First-principles data

NiFeSb in R3m, Ag on the Ni site (AgNi), 1/8 substitution | r²SCAN | substitution energy: 1.8 eV
epsilon-tricopper antimonide | r²SCAN | volume: 15 Å³ per atom
CdSnO3, (0001) film, about 15 Å thick (on the ordered crystal's own axes), with Zn for the outermost Cd | LDA | ionization energy: 7.3 eV
GeCSi6(010) in Cm, d_slab = 5.5 Å | r²SCAN | mean distance to the nearest neighbour: 2.098 Å | distance between the film's outermost nuclei: 4.531 Å | shortest distance between two atoms: 1.781 Å
vanadium diselenide in P-3m1, two-dimensional crystal, 4 ML | GGA-PBEsol | magnetic moment: 0.1 μB per atom
2H-SnS2 in P-3m1, sheet, 3 layers | PBE+D3 | calculated smallest direct gap: 1.674 eV; vs expt.: bulk SnS2 (P-3m1): smallest direct gap 2.88 eV (optical measurement)
HfZrSe4, neutral Hf-on-Zr antisite in a sheet, 24-atom cell | r²SCAN | calculated widest gap near the Fermi level: 0.970 eV | calculated gap between filled and empty levels: 0.970 eV
Ni2In3, slab cut parallel to the (0001) plane, thickness of about 10 Å, with substitution of the outermost In by Au | vdW-DF | work function: 4.4 eV
HfIn in Pnma | GGA-PBEsol | formation energy: 0.0 eV per atom
NaHg2(10-10) in P6/mmm, d_slab = 9.0 Å | r²SCAN | work function: 3.7 eV
potassium yttrium tetrafluoride in R-3m | r²SCAN+SOC (remark: doubtful) | hole mass (harmonic mean over directions): 2.540 m_e
rock-salt indium nitride in Fm-3m | GGA-PBEsol | lattice constant a: 4.648 Å | density: 8.522 g/cm³ | mean distance to the nearest neighbour: 2.324 Å | shortest distance between two atoms: 2.324 Å; vs expt.: InN (wurtzite, P63mc): density 6.88 g/cm³ (300 K)
LaGeSn(100) in I-4m2, d_slab = 4.3 Å | GGA-PBE | mean distance to the nearest neighbour: 2.849 Å | distance between the film's outermost nuclei: 3.505 Å | shortest distance between two atoms: 2.730 Å
wurtzite zinc sulfide(10-10), d_slab = 10.0 Å | LDA | ionization energy: 6.3 eV; vs expt.: ZnS (phase not stated): ionisation energy 7.5 eV (photothreshold)
Al4PAs3 in Pmm2, neutral P vacancy (VP), 32 atoms per supercell | GGA-PBE | mean outward shift of the defect site's first shell of neighbours: -0.199 Å | largest shift of a host atom: 0.287 Å
MnFeSSe in Pmm2, two-dimensional crystal, 1L nanosheet | HSEsol (remark: doubtful: the cells may be in different spin or electronic states, so their differences needn't come from the stated change) | largest spin moment on one atom: 2.429 μB
RuCoNiAl(110) in F-43m, d_slab = 6.1 Å | GGA-PBEsol | work function: 4.9 eV
Li4H4SeSO10 in P1 | RPBE (remark: doubtful: it includes the strain energy of another functional's geometry) | energy of mixing from Li2H2SeO5 and Li2H2SO5 in the P21 structure: 1.342 meV/atom
Ga2NP in R3m, (11-20) surface, 7.1 Å film | PBE+D3(BJ) | electron affinity: 4.4 eV
InGaSSe in P3m1 | PBE+D3(BJ) | lattice constant a: 3.811 Å | lattice constant c: 16.11 Å | density: 4.845 g/cm³ | mean distance to the nearest neighbour: 2.510 Å | mean spacing of the layers: 8.055 Å
H4NiPdS2O10 in P-1 | HSE | calculated band gap: 3.2 eV
RhIrO4 in Cmmm | SevenNet-0 (machine-learned potential) | lowest optical phonon at the zone centre (negative if imaginary): 137.6 cm⁻¹
ZnInAlS4 in R3m, Sn on the In site (SnIn), 1/4 substitution | PBE+D3(BJ) (remark: doubtful) | calculated widest gap near the Fermi level: 0.581 eV
Ga3AlIn2N6 in P31m, (10-10) surface, 14.8 Å film | optB88-vdW (remark: doubtful: it includes the strain energy of another functional's geometry) | surface energy: 1.7 J/m²